Simulation summary

- orthorhombic ordered W0.8Mo0.2 (Fmmm, #69), under uniaxial strain of +1.6% in the [010] direction: r²SCAN (remark: without LO-TO splitting) highest-frequency Γ mode without LO–TO splitting 239 cm^-1
- Al2ScPd3 (P4/mmm): BEEF-vdW (remark: without LO-TO splitting) highest-frequency Γ mode without LO–TO splitting 279 cm^-1
- trigonal Al2 Ga3 P6 Tl1 (P3m1, #156): SevenNet-0 (machine-learned potential) (remark: without LO-TO splitting) highest-frequency Γ mode without LO–TO splitting 395 cm^-1
- tetragonal Cd1 K2 O4 Zr1 (I-4, #82), fixed K2CdTiO4 cell: r²SCAN (remark: without LO-TO splitting) highest-frequency Γ mode without LO–TO splitting 733 cm^-1
- 2H-NbS2: HSE06+D3(BJ) (remark: without LO-TO splitting) highest-frequency Γ mode without LO–TO splitting 440 cm^-1; vs experiment: NbS2 (3-layer polytype, R3m): highest zone-centre phonon = 450 cm⁻¹ (Raman spectroscopy)
- tetragonal Al2 Ga1 P2 Sb1 (I-4m2, #119), pressure: 1 GPa: r²SCAN (remark: without LO-TO splitting) highest-frequency Γ mode without LO–TO splitting 428 cm^-1
- trigonal Al2 S1 Se3 Tl2 (P3m1, #156): r²SCAN (remark: without LO-TO splitting) highest-frequency Γ mode without LO–TO splitting 392 cm^-1
- monoclinic Pt3 Ti2 (C2/m, #12): SevenNet-l3i5 (machine-learned potential) (remark: without LO-TO splitting) highest-frequency Γ mode without LO–TO splitting 220 cm^-1
- L21 TiPd2Sn: PBEsol (remark: without LO-TO splitting) highest-frequency Γ mode without LO–TO splitting 179 cm^-1
- rhombohedral ordered Sc0.5Al0.5N (R3m, #160), pressure: 12 GPa: PBEsol (remark: without LO-TO splitting) highest-frequency Γ mode without LO–TO splitting 748 cm^-1
- orthorhombic Ag1 W5 (Cmmm, #65), -2% biaxial strain parallel to (001): PBEsol (remark: without LO-TO splitting) highest-frequency Γ mode without LO–TO splitting 206 cm^-1
- monoclinic Cd2 Pb1 Rb2 Se4 (C2/m, #12): r²SCAN (remark: without LO-TO splitting) highest-frequency Γ mode without LO–TO splitting 200 cm^-1